Mg₂ZnGa₅ (Cmmm, No. 65)
functional: r2SCAN
bulk modulus K: 60 GPa

LuAu5 (F-43m)
functional: LDA
electronic density of states near the Fermi level (within about 0.2 eV): 0.487 states/eV per atom

A15-type V₃Ge, [001] axis strained uniaxially by -1.5%
functional: PBEsol
average volume per atom: 13.0 Å³/atom
expt.: unstrained V3Ge (Pm-3n): volume 13.55 Å³/atom (diffraction)

Mg3CdCu2 (P4/mmm)
functional: PET-OMAD-S (machine-learned potential)
modulus of rigidity (Hill average): 29.33 GPa
polycrystalline Young's modulus (Hill): 75.80 GPa
stiffness matrix element C11: 84.31 GPa
stiffness matrix element C12: 48.88 GPa
stiffness matrix element C13: 53.58 GPa
stiffness matrix element C33: 68.52 GPa

MgSnO3 (C2/m)
functional: HSE06
calculated min. direct gap: 4.008 eV

AgGeSeS2 (C2/m), -1.5% biaxial strain in the (001) plane
functional: rVV10
lowest zone-center optical phonon frequency (negative if imaginary): 25.99 1/cm

HfZrTiSe₅S (Cm, No. 8)
functional: HSE06+D3(BJ)
ΔHf: -1.48 eV/atom

ordered Ge₀.₂₅Si₀.₇₅ (P4̄m2, No. 115), at a pressure of 6 GPa
functional: Tersoff (force field)
average volume per atom: 19.5 Å³/atom

CaMgSe₂ (P4/mmm, No. 123), biaxial ε∥ = -1.5%, (100) plane
functional: WC
calculated bandgap energy: 1.28 eV

La₂YTl₃Se₆ (C2/m, No. 12)
functional: PBEsol
⟨ε∞⟩: 8.329
directionally averaged long-wavelength refractive index: 2.886

GeSi₂C₂Sn (P3m1, No. 156)
functional: HSE06
calculated bandgap energy: 0.00 eV

Al₂C (P3̄m1, No. 164)
functional: WC
electronic density of states near the Fermi level (within about 0.2 eV): 0.148 states/eV per atom